Computed values

r2SCAN meta-GGA predicts that the (100) surface plane of tetragonal hafnium(IV) oxide (10.7 Å thick film) has an EA of 1.67 eV. In experiments on HfO2 (phase not stated), the electron affinity is 2.7 eV.
vdW-DF-cx gives MoSi7C8 [No. 160] (remark: doubtful: the average over energy may be far from the value at the Fermi level itself, and can even change the other way) a DOS within ~0.4 eV of EF of 0.123 states/eV per atom.
r2SCAN+rVV10 predicts that BaMgSi [P4/nmm] has a DOS within ~0.2 eV of EF of 0.097 states/eV per atom.
optB88-vdW predicts that a neutral Sn interstitial in SnCdTe2 (tin cadmium telluride) [No. 166] (28-atom supercell, referenced to the pure elements) has a formation enthalpy of 1.45 eV.
DFT (PBE) predicts that a Nb atom occupying a Ti lattice site (site 2 of 2) in Ti2HfCN2 [No. 44] (1-in-10 replacement) has a DOS within ~0.4 eV of EF of 0.351 states/eV per atom.
HSE06@PBE predicts that a 2D form of PbCdTe2 (lead cadmium telluride) [No. 160] (2L) (remark: doubtful) has an ionization potential (IP) of 5.67 eV.
PET-OMAD-S (machine-learned potential) gives a B atom occupying a C lattice site (next to 4 Nb and 2 Ta) in Ta2NbC3 (tantalum niobium carbide) [No. 139] (1-in-15 replacement) an energy of substitution of 0.08 eV.
DFT (PBEsol) predicts that the (11-20) surface of BeCdSSe [R3m] (5.8 Å film) has an ionization potential (IP) of 6.03 eV.
DFT (PBEsol) predicts that Si2CGe [No. 156] has a cell parameter a of 3.446 Å and a lattice parameter c of 11.80 Å.
DFT (PBE) predicts that the (001) surface plane of germanium-I (H-terminated 7.1 Å slab) has an EA of 3.42 eV.
DFT (PBE) gives In3P2As [No. 119] a second-order elastic constant C44 of 37.79 GPa, a polycrystalline Poisson's ratio ν (Hill average) of 0.276, an empirical Vickers hardness estimate of 4.369 GPa, a longitudinal wave speed cL in a polycrystal of 4.393 km s⁻¹, a transverse acoustic velocity vT in polycrystalline form of 2.443 km s⁻¹ and an elastic-constant Debye temperature TD of 268.4 K.
HSE06 hybrid DFT gives the (10-10) surface plane of Al2InGa3Sb6 (aluminum indium gallium antimonide) [No. 157] (13.1 Å thick film) a calculated smallest direct gap of 1.548 eV.
DFT (PBE) predicts that a neutral Al interstitial in caesium aluminate [No. 227] (supercell size: 32 atoms) has a net spin magnetization integrated over the cell of 1 μB and a largest atomic spin magnetic moment of 0.067 μB.
DFT (PBEsol) predicts that MnS [R-3m] has a largest atomic spin magnetic moment of 4.038 μB. In the lab, MnS (α, Fm-3m) shows an ordered moment of 5 μB (for Mn, 4.2 K).
DFT-LDA predicts that the (100) surface plane of lithium manganese(II) phosphate [No. 82] (12.1 Å thick film) has an ionization potential (IP) of 5.72 eV.
MS2 gives the (010) surface plane of SrVN2 (strontium vanadium nitride) [No. 14] (3.7 Å thick film) an E_vac − EF of 1.54 eV.
HSE06 hybrid DFT gives the (010) surface plane of In3PAsSb [No. 8] (6.6 Å thick film) a calculated smallest direct gap of 1.450 eV.
HSE06@PBE predicts that a 2D form of β-gallium monoselenide (4L) has a calculated energy gap of 1.83 eV. Measurements on GaSe (P63/mmc) find a band gap of 3.0 eV (film, doped, 2 layers, 77 K, scanning tunnelling spectroscopy).
DFT-LDA gives the (11-20) surface plane of AlBN2 [No. 156] (5.7 Å thick film) an ionization potential (IP) of 5.34 eV.
SevenNet-l3i5 (machine-learned potential) predicts that Pb substituting for Sn in A15 Nb3Sn [Pm-3n] (1 in 8) has an energy of substitution of 1.11 eV.
PBEsol+D3(BJ) gives the (010) surface plane of Ga2AlPAs2 [No. 8] (7.9 Å thick film) an EA of 4.16 eV.
DFT (PBE) gives Ga7P4Sb3 [R3] an elastic-constant Debye temperature TD of 329.3 K and a hole effective mass mh* harmonically averaged over directions of 0.104 m0.
rev-vdW-DF2 predicts that a 2D form of W2Se3Te [No. 12] (2L) has an ionization potential (IP) of 4.75 eV.
AM05 predicts that Au substituting for Pd in LaPd2As2 [I4/mmm] (1 in 10) has a DOS within ~0.4 eV of EF of 0.370 states/eV per atom.
DFT-LDA predicts that a 2D form of platinum disulphide [No. 164] (number of layers: 1) has an ionization potential (IP) of 6.26 eV.
DFT (PBEsol) predicts that α-titanium has a cell parameter a of 2.899 Å and a lattice parameter c of 4.597 Å. In the lab, Ti (P63/mmc) shows a = 2.95, c = 4.684 Å (hcp, 298 K, average of several determinations).
DFT (PBEsol) predicts that LiNbO3-type manganese metastannate (remark: not the ground state) has a DOS within ~0.4 eV of EF of 0.118 states/eV per atom, a spin polarization near EF of 71.41 % and a largest atomic spin magnetic moment of 4.286 μB.
DFT (PBEsol) predicts that the (100) surface plane of CsCuCl2Br [No. 63] (7.2 Å thick film) has an E_vac − EF of 5.45 eV.
DFT (PBEsol) predicts that tin(IV) oxide [No. 152] has a calculated energy gap of 1.79 eV. As measured, SnO2 (phase not stated) has a band gap of 3.6 eV (bulk, approximate).
DFT (PBE) gives the (101) surface plane of intermetallic RuNi [No. 123] (4.2 Å thick film) a surface energy of 1.94 J m⁻².
DFT (PBEsol) predicts that the (110) surface of AuIn4 [Ccce] (8.3 Å film) (remark: doubtful) has a DOS within ~0.2 eV of EF of 0.413 states/eV per atom.
HSE06@PBE gives the (11-20) surface plane of CdZnS2 (cadmium zinc sulfide) [No. 160] (4.0 Å thick film) a calculated energy gap of 3.39 eV.